Simulation summary

| Crystal | Space group | System | Functional | Remark | Result | measured |
|---|---|---|---|---|---|---|
| Pb2Zn2SeTe3 | P-4m2 | on the lattice of Cd2Zn2SeTe3 | PBEsol | - | reflectivity at 589 nm 37.67 %; index of refraction n for 589 nm light 3.751; optical extinction coefficient at a wavelength of 589 nm 1.224; index of refraction n for 193 nm light 1.345; optical extinction coefficient at a wavelength of 193 nm 2.231 | - |
| Co2In3Mn | P4/mmm | - | MS1 | - | net magnetic moment μ 0.88 μB/atom | - |
| LiNiSnTm | F-43m | - | r2SCAN | - | net magnetic moment μ 0.46 μB/atom | - |
| rutile tin dioxide | - | - | HSE06 | - | a-axis lattice constant 4.760 Å; cell length c 3.193 Å; mass per unit volume 6.920 g/cm3; mean distance to the closest neighbouring atom 2.060 Å; shortest O–neighbor distance in the first coordination shell 2.060 Å; longest O bond length in the first coordination shell 2.062 Å | a = 4.73, c = 3.18 Å (cassiterite), density 6950 kg/m³ (tetragonal, 293 K) |
| CrCu2ZnN | P4/mmm | - | LDA | - | mean density of states in a window of roughly ±0.2 eV centred on EF 0.516 states/eV per atom; spin polarisation of the electronic states near the Fermi level 23.86 %; maximum local spin moment 1.303 μB | - |
| Ti2CoAl | I4/mmm | - | EAM (force field) | doubtful: it relaxed to a cell whose proportions differ from the given one's by over 8% | C44 58.72 GPa; polycrystalline Poisson's ratio ν (Hill average) 0.364; polycrystalline longitudinal elastic wave velocity vl 5.738 km/s; polycrystalline transverse sound velocity 2.657 km/s; θD^el 355.4 K | - |
| MgGa2SiAs4 | C2 | - | LDA | doubtful: it includes the strain energy of another functional's geometry | configurational energy (I-42m ordering taken as zero) 21.74 meV/atom | - |
| Cd2Ga3MgSc6 | C2/m | - | r2SCAN | - | formation energy per atom -0.46 eV per atom | - |
| AlO8ScTa2 | I-4 | - | PBEsol | - | formation energy per atom -3.09 eV per atom | - |
| cubic SrSnO3 | Pm-3m | - | SG4 | - | electron effective mass 0.20 m_0 | - |
| C24H16S2 | P21/c | at 1.5 GPa | r2SCAN+D3(BJ) | - | electron effective mass 1.99 m_0 | - |
| O5SnW | C2 | +2% strain applied along the [010] axis | M06-2X | - | theoretical minimum direct energy gap 7.182 eV | - |
| C10H16N4O4 | P21/c | at 2 GPa | rev-vdW-DF2 | - | cell volume per atom 8.5 Å³ per atom | C10H16N4O4 (P21/c) at ambient pressure: volume 9.65 Å³/atom (diffraction) |
| ordered Sr0.5Ca0.5N2 | C2 | - | HSE06 | doubtful: it includes the strain energy of another functional's geometry | formation energy per atom -0.32 eV per atom | - |
| AgCa2CuMnO2S2 | I-4m2 | - | r2SCAN | - | cell volume per atom 15.6 Å³ per atom | - |
| Co7Ir | P4/mmm | - | HSE12 | doubtful: the cell isn't fully relaxed | cell volume per atom 12.4 Å³ per atom | - |
| triiron boride | Pnma | +1% biaxial strain parallel to (010) | PBEsol | - | net magnetic moment μ 1.28 μB/atom | - |
| pyrochlore Lu2O7V2 | - | - | HSE06 | - | maximum local spin moment 1.002 μB | ordered moment 0.95 μB (powder, for V, 5 K, SQUID saturation moment per V) |
| RbSbSeTe | R3m | - | PET-OMAD-S (machine-learned potential) | - | C44 19.48 GPa; polycrystalline Poisson's ratio ν (Hill average) 0.278; polycrystalline longitudinal elastic wave velocity vl 3.077 km/s; polycrystalline transverse sound velocity 1.708 km/s; θD^el 176.1 K | - |
| Nb12O33W | C2 | +0.5% biaxial strain parallel to (100) | HSE06 | - | longest Nb bond length in the first coordination shell 2.282 Å; lattice strain Δd/d0 of the (100) planes -0.522 % | - |
| α-tellurium dioxide | - | +3% biaxial strain parallel to (001) | r2SCAN | - | cell volume per atom 15.7 Å³ per atom | unstrained TeO2 (P41212): volume 14.66 Å³/atom (diffraction) |
| InO3Si | P-31m | at the lattice parameters of InGeO3 | r2SCAN | - | harmonic average of the effective mass of holes over crystal directions 1.056 m_0; isotropic shear modulus μ (Hill approximation) 55.69 GPa; Hill Young's modulus EH 138.4 GPa; C11 204.1 GPa; C12 67.73 GPa | - |
| FeO3Ti | R-3m | at the lattice parameters of TiRuO3 | PBEsol | doubtful | mean density of states in a window of roughly ±0.2 eV centred on EF 0.884 states/eV per atom; spin polarisation of the electronic states near the Fermi level -79.39 %; maximum local spin moment 2.282 μB | unstrained FeO3Ti (ilmenite, R-3): ordered moment 4 μB (for Fe) |
| Cd2Pb3SnS6 | P3m1 | - | PBEsol | - | C13 52.25 GPa; C33 97.69 GPa; C44 38.65 GPa; polycrystalline Poisson's ratio ν (Hill average) 0.310; polycrystalline longitudinal elastic wave velocity vl 3.932 km/s; polycrystalline transverse sound velocity 2.064 km/s | - |